Simulation summary

Stillinger-Weber (force field) run on Zn2HgS3 (P3m1) finished: incompressibility = 86 GPa
DFT (PBEsol) run on B2 RuHf (Pm-3m) finished: incompressibility = 214 GPa
DFT (PBEsol) run on RuGa (R-3m) finished: incompressibility = 230 GPa
PET-OMAD-S (machine-learned potential) run on Nb2CAs MAX phase finished: incompressibility = 205 GPa; vs experiment: bulk modulus = 224 GPa (295 K, synchrotron X-ray diffraction in a diamond anvil cell to 41 GPa)
DFT (PBEsol) run on RuSe2 (Pa-3) finished: incompressibility = 161 GPa
PET-OMAD-S (machine-learned potential) run on alpha-Ta2C (P-3m1) finished: incompressibility = 232 GPa
MACE-MPA-0 (machine-learned potential) run on β-PdCu finished: incompressibility = 144 GPa
PET-OMAD-S (machine-learned potential) run on GaBAs2 (P-4m2) finished: incompressibility = 92 GPa
Stillinger-Weber (force field) run on ordered Zn0.5Hg0.5Se0.5Te0.5 (R3m) finished: incompressibility = 56 GPa
DFT (PBEsol) run on NiCaCl3 (Pm-3m) finished: incompressibility = 61 GPa
DFT (LDA) run on KI (Fm-3m) finished: incompressibility = 16 GPa; vs experiment: bulk modulus = 11.7 GPa (rocksalt, 293 K)
SevenNet-0 (machine-learned potential) run on MoNbCN (P3m1) finished: incompressibility = 336 GPa
PET-OMAD-S (machine-learned potential) run on SrGa4 (Fmmm) finished: incompressibility = 52 GPa
DFT (PBEsol) run on HfSiC2 (P3m1) finished: incompressibility = 170 GPa
DFT (PBEsol) run on Ta2Si (I4/mcm) finished: incompressibility = 229 GPa
DFT (PBEsol) run on zinc-blende GaAs (F-43m), at 8 GPa finished: incompressibility = 105 GPa; vs experiment: GaAs (cubic, F-43m) at ambient pressure: bulk modulus = 75 GPa
DFT (r2SCAN) run on ordered Ta0.5Nb0.5ZrN2 (P-6m2) finished: incompressibility = 297 GPa
PET-OMAD-S (machine-learned potential) run on In4P3Bi (P-43m) finished: incompressibility = 54 GPa
PET-OMAD-S (machine-learned potential) run on α-AlLiO2 finished: incompressibility = 140 GPa
DFT (PBEsol) run on antiperovskite AuK3O finished: incompressibility = 21 GPa
PET-OMAD-S (machine-learned potential) run on ordered In0.5Al0.5N (R-3m), cell parameters taken from ScAlN2 finished: incompressibility = 302 GPa
DFT (PBEsol) run on ordered Sn0.5Si0.5O2 (I-4) finished: incompressibility = 20 GPa
DFT (PBEsol) run on AlB2-type HfB2 (P6/mmm) finished: incompressibility = 266 GPa; vs experiment: bulk modulus = 222 GPa
PET-OMat-S+D3(BJ) (machine-learned potential) run on Ga2AlP2Sb (Cm) finished: incompressibility = 70 GPa
PET-OMAD-S (machine-learned potential) run on CaPb3S4 (Pm-3m) finished: incompressibility = 54 GPa
DFT (PBEsol) run on rhombohedral Sb (R-3m), P = 0.5 GPa finished: incompressibility = 47 GPa; vs experiment: Sb (R-3m) at ambient pressure: bulk modulus = 39.8 GPa
PET-OMAD-S (machine-learned potential) run on orthorhombic Ca2Si finished: incompressibility = 37 GPa
DFT (PBEsol) run on ScYN2 (P3m1) finished: incompressibility = 141 GPa
PET-OMAD-S (machine-learned potential) run on Zn3STe2 (I-4m2) finished: incompressibility = 55 GPa
PET-OMAD-S (machine-learned potential) run on VTi2C3 (I4/mmm) finished: incompressibility = 252 GPa
DFT (PBEsol) run on VTiCN (P3m1) finished: incompressibility = 302 GPa
DFT (PBEsol) run on GaBAsSb (R3m), (0001) biaxial strain, ε = +2.4% finished: incompressibility = 69 GPa